{"formula": "TiSiO4", "sg": "C2", "case": "+3% uniaxial strain along [001]", "xc": "DFT-r2SCAN", "calculated lowest direct band-gap energy E_dir [eV]": 4.011}
{"formula": "SrCaHf₂O₆", "sg": "No. 121", "xc": "HSE06@PBE", "calculated lowest direct band-gap energy E_dir [eV]": 6.049}
{"formula": "GaScBN₃", "sg": "No. 156", "xc": "DFT-r2SCAN", "calculated lowest direct band-gap energy E_dir [eV]": 2.639}
{"formula": "hexagonal La₂O₃", "case": "under biaxial strain of -3% in the (0001) plane, other dimensions fixed", "xc": "PBE0@PBE", "remark": "doubtful: the step to a band edge, which was taken from another method's bands, may not hold here", "calculated lowest direct band-gap energy E_dir [eV]": 6.508, "measured": "La2O3 (C-form, Ia-3): optical gap 5.6 eV (film, onset of strong absorption, UV absorption edge)"}
{"formula": "cubic perovskite BaTiO₃", "xc": "DFT-PBEsol", "calculated lowest direct band-gap energy E_dir [eV]": 1.856, "measured": "band gap 3.41 eV (thermal gap from high-temperature equilibrium conductivity (above 600 C), conductivity minimum vs PO2)"}
{"formula": "rock-salt SrTe", "sg": "Fm-3m", "xc": "DFT-PBE", "calculated lowest direct band-gap energy E_dir [eV]": 2.498, "measured": "smallest direct gap 3.6 eV (optical spectroscopy)"}
{"formula": "hexagonal La₂O₂S", "sg": "No. 164", "case": "(0001) plane strained biaxially by -0.75%", "xc": "rSCAN", "calculated lowest direct band-gap energy E_dir [eV]": 3.757}
{"formula": "TiSn2S6", "sg": "P-3m1", "xc": "B3LYP", "calculated lowest direct band-gap energy E_dir [eV]": 1.737}
{"formula": "Al2AsSb", "sg": "P3m1", "xc": "GW (G0W0@PBE)", "calculated lowest direct band-gap energy E_dir [eV]": 0.963}
{"formula": "BiSbTe₃", "sg": "No. 156", "case": "under 1 GPa pressure", "xc": "HSE06@PBE", "calculated lowest direct band-gap energy E_dir [eV]": 0.421}
{"formula": "Ga₂SeS", "case": "two-dimensional crystal", "xc": "HSE06@PBE", "calculated lowest direct band-gap energy E_dir [eV]": 2.975}
{"formula": "Sc₂Ti₂O₇", "sg": "No. 12", "xc": "GW (G0W0@PBE)", "calculated lowest direct band-gap energy E_dir [eV]": 5.841}
{"formula": "PbSiO₄", "sg": "No. 65", "case": "lattice fixed to that of HfSiO₄", "xc": "DFT-PBEsol", "calculated lowest direct band-gap energy E_dir [eV]": 0.729}
{"formula": "SiGe", "sg": "No. 156", "xc": "HSE06@PBE", "calculated lowest direct band-gap energy E_dir [eV]": 1.200}
{"formula": "GaN", "xc": "DFT (LDA)", "calculated lowest direct band-gap energy E_dir [eV]": 1.976, "measured": "band gap 3.5 eV (hexagonal, 0 K)"}
{"formula": "In₂Sn₂O₇", "sg": "No. 227", "xc": "HSE06@PBE", "calculated lowest direct band-gap energy E_dir [eV]": 2.006}
{"formula": "2H-MoTe2", "sg": "P63/mmc", "case": "+1.5% uniaxial strain along [11-20]", "xc": "rev-vdW-DF2", "calculated lowest direct band-gap energy E_dir [eV]": 0.955, "measured": "unstrained MoTe2 (P63/mmc): smallest direct gap 1.03 eV (room-temperature photoluminescence)"}
{"formula": "HfSe₂", "sg": "No. 137", "case": "under 0.5 GPa pressure", "xc": "DFT-HSE06", "calculated lowest direct band-gap energy E_dir [eV]": 0.913, "measured": "HfSe2 (1T, P-3m1) at ambient pressure: smallest direct gap 2.02 eV (reflectivity)"}
{"formula": "SrTiO₃", "sg": "No. 74", "case": "(001) plane strained biaxially by -1.6%", "xc": "DFT-PBE", "calculated lowest direct band-gap energy E_dir [eV]": 1.940, "measured": "unstrained SrTiO3 (cubic perovskite, Pm-3m): smallest direct gap 3.75 eV (Γ-Γ)"}
{"formula": "Ti₂Sn₃S₁₀", "sg": "No. 12", "case": "uniaxially strained by +2.25% along [010], zero transverse strain", "xc": "PBE+D3(BJ)", "calculated lowest direct band-gap energy E_dir [eV]": 0.734}
{"formula": "Cu₂InGaO₄", "sg": "No. 164", "xc": "GW (G0W0@PBE)", "calculated lowest direct band-gap energy E_dir [eV]": 2.242}
{"formula": "SnSiC2", "sg": "P63mc", "xc": "DFT-PBE", "calculated lowest direct band-gap energy E_dir [eV]": 2.075}
{"formula": "ZrSi₂O₆", "sg": "No. 21", "case": "(001) plane strained biaxially by -1.2%", "xc": "HSE06@PBE", "calculated lowest direct band-gap energy E_dir [eV]": 6.986}
{"formula": "SnGe₂O₆", "sg": "No. 5", "case": "(010) plane strained biaxially by -2%", "xc": "PBE0@PBE", "calculated lowest direct band-gap energy E_dir [eV]": 5.056}